Calculated properties

PBE0 gives InPS4 (I-4) a calculated E_g (direct) of 4.40 eV. Measurements on it find a band gap of 3.44 eV. rVV10 gives 3R-CuGaO2 a lattice constant a of 3.034 Å and a c-axis lattice parameter of 17.394 Å. Experimentally, it has a = 2.98 Å (delafossite).